Computed values

monoclinic PbB6O10 (C2); r2SCAN; volume: 11.4 Å³ per atom
orthorhombic Cs5CuSe3 (Pmm2); PBE; volume: 51.5 Å³ per atom
monoclinic Sr2Fe3As4 (P2/c); r2SCAN; volume: 21.7 Å³ per atom
rhombohedral TiFe2Co4Si (R-3m); r2SCAN; volume: 11.6 Å³ per atom
tetragonal Mn2Fe2Ge (I4/mmm); r2SCAN; volume: 12.8 Å³ per atom
orthorhombic NbO2I (Pnma); r2SCAN+D4; volume: 19.6 Å³ per atom
monoclinic NaMn2Cl6 (C2); r2SCAN; volume: 21.8 Å³ per atom
monoclinic Bi2InSe4Cl (C2/m); r2SCAN+rVV10; volume: 26.1 Å³ per atom
HgTaS3 (Cmcm); r2SCAN; volume: 20.5 Å³ per atom
hexagonal LaRu3Zn2 (P6/mmm), spin polarisation off; r2SCAN; volume: 17.2 Å³ per atom
hexagonal GdCu5; r2SCAN; volume: 14.7 Å³ per atom; vs measured: volume = 14.96 Å³/atom (diffraction)
CrPdAu3 (Cmcm); r2SCAN; volume: 16.4 Å³ per atom
LaOs6B2C (I4/mmm); PBE; volume: 13.9 Å³ per atom
orthorhombic ThNi3Pt2 (Cmmm); r2SCAN; volume: 15.6 Å³ per atom
triclinic LiMg2AgC6 (P-1); r2SCAN; volume: 15.3 Å³ per atom
Ca3Sc2Si3O12 (Ia-3d); r2SCAN; volume: 11.5 Å³ per atom; vs measured: volume = 11.49 Å³/atom (diffraction)